Computed values

A lanthanum-on-yttrium substitution (LaY) in YSc$_2$In$_3$N$_6$ in No. 123 (site fraction 1/4) was studied in HLE16, where its calculated width of the largest electronic gap close to E$_F$ equals 0.734 eV and its calculated HOMO-LUMO energy gap ΔE$_{HL}$ equals 0.734 eV.
A cerium-on-yttrium substitution (CeY) (site 3 of 4) in Ba$_3$Y$_4$O$_9$ in No. 146 (site fraction 1/8) was studied in HSE, where its calculated width of the largest electronic gap close to E$_F$ equals 2.833 eV, its calculated HOMO-LUMO energy gap ΔE$_{HL}$ equals 1.877 eV, its total magnetic moment per cell equals 1 Bohr magnetons and its highest spin moment of any atom equals 0.879 Bohr magnetons. In the lab, undoped Ba3Y4O9 (R3) shows a band gap of 5.59 eV (powder, diffuse reflectance).